DFT (PBE) gives Ca₃GaAl₂Sb (calcium gallium aluminum antimonide) in Imm2 (remark: without LO-TO splitting) a highest zone-center phonon of 378 cm-1. PET-MAD-S 1.6+D3(BJ) (machine-learned potential) gives LiAgBi₂I₈ (lithium silver bismuth iodide) in C2/m a bulk modulus of 15 GPa. DFT (PBE) predicts that a neutral vacant carbon site (Va_{C}) in Nb₂AlC MAX phase in P6₃/mmc (32-atom cell, chemical potentials of the pure elements) has a formation energy of 2.54 eV. As measured, CuI (F-43m) has a band gap of 3.1 eV (approximate value). PBE+D3(BJ) gives gamma-CuI in F-43m a calculated band gap of 1.19 eV. DFT (PBE) gives Mg₃NP in Pnma (remark: without LO-TO splitting) a highest zone-center phonon of 571 cm-1. r²SCAN+rVV10 gives Suzuki phase Na₆MnCl₈ a formation energy of -2.06 eV/atom. PET-OMat-S (machine-learned potential) gives the (100) facet of ordered Ni₂Ge₀.₅Si₀.₅ in Pmn2₁ (5.6 Å thin film) a surface energy of 1.78 J/m2. DFT (PBE) gives a neutral vacant arsenic site (Va_{As}) in ordered Ga₀.₅Al₀.₅As₀.₅Sb₀.₅ in R3m (supercell of 28 atoms) a mean outward shift of the defect site's first shell of neighbours of -0.181 Å and a largest shift of a host atom of 0.846 Å. DFT (r2SCAN) gives the (001) facet of Li₄RhH₄ (lithium rhodium hydride) in I4/m (8.0 Å thin film) a work function of 3.01 eV. As measured, CoTe2 (Pnnm) has a band gap of 0 eV (a metal, no gap). DFT (PBEsol) gives orthorhombic CoTe₂ a calculated band gap of 0.00 eV. DFT (PBEsol) gives Cl substituting for Se (site 3 of 3) in a sheet of Ta2PdSe6 (8.33% Cl) a height between the outermost atoms of 3.911 Å, a mean distance from the doped site to its 3 nearest neighbours of 2.636 Å and a change in area per atom of -0.416 %. revPBE predicts that Rb₂CrF₆ (rubidium chromium fluoride) in Fm-3m has a largest spin moment on one atom of 1.679 μB. DFT (LDA) predicts that the (11-20) facet of VMoN₂ (vanadium molybdenum nitride) in P6₃/mmc (6.9 Å thin film) has a surface energy of 3.13 J/m2. In experiments on Al2O3 (amorphous), the electron affinity is 3 eV. revPBE+D3(BJ) predicts that the (100) surface of theta-Al2O3 in C2/m (11.5 Å film) has an electron affinity of 2.43 eV. PBE+D3(BJ) gives an isolated sheet of Bi₅SbSeTe₈ in Cm (1-layer) an ionization potential of 5.25 eV. DFT (PBEsol) gives the (110) surface of vacancy-ordered double perovskite Cs2SnCl6 in Fm-3m (7.3 Å film) an electron affinity of 4.26 eV. In the lab, C (graphene monolayer, P63/mmc) shows a work function of 4.4 eV (monolayer, UPS). LAK gives an isolated sheet of C in R-3m (N = 3 layers) (remark: doubtful) a work function of 4.27 eV. DFT (r2SCAN) predicts that YRh2Si2 in I4/mmm has a volume of 16.3 Å³/atom. WC gives the (111) surface of purple plague (AuAl2) in Fm-3m (10.4 Å film) a density of states within about 0.2 eV of the Fermi level of 0.502 states/eV per atom. DFT (PBEsol) predicts that the (010) facet of Ag₂CuSn intermetallic in P2₁/m (9.1 Å thin film) has a surface energy of 0.84 J/m2. DFT (PBE) gives the (110) facet of VAuZn₂ intermetallic in P4/mmm (7.7 Å thin film) (remark: doubtful: it includes the strain energy of another functional's geometry) a surface energy of 1.19 J/m2. DFT (r2SCAN) predicts that oxygen-site fluorine (F_{O}) (next to 2 Nb) in Ba₂ZrNbO₆ (barium zirconium niobium oxide) in P4/mmm (1-in-24 replacement) has a density of states within about 0.4 eV of the Fermi level of 0.231 states/eV per atom. PBE0@PBE gives the (010) facet of Sr₂HfO₄ (strontium hafnium oxide) in Pbam (5.2 Å thin film) a calculated smallest direct gap of 4.952 eV. DFT (PBEsol) gives aluminum-site zinc (Zn_{Al}) (next to 7 Al and 7 Co) in Co₇Al₉ intermetallic in Pm-3m (1-in-18 replacement) a lattice constant a of 5.725 Å, a mean distance from the doped site to its 14 nearest neighbours of 2.646 Å and a change in volume per atom of -0.119 %.